{"formula": "SbSe2", "sg": "C2/m", "case": "pH: 0, window: potential", "xc": "a Pourbaix diagram (r²SCAN+rVV10, with tabulated energies of ions and oxides)", "aqueous decomposition free energy ΔG_pbx at 0 V and pH 0 [eV per atom]": 0.06, "fraction of non-O, non-H atoms dissolved or released as gas at pH 0 and 0 V [%]": 17, "volume of O-bearing solid corrosion products normalized to the volume of material consumed (pH 0, 0 V)": 0.0, "lowest potential of thermodynamic stability in a pH 0 aqueous electrolyte [V]": 0.06, "upper edge of the electrochemical stability window in pH 0 aqueous electrolyte [V]": 0.28}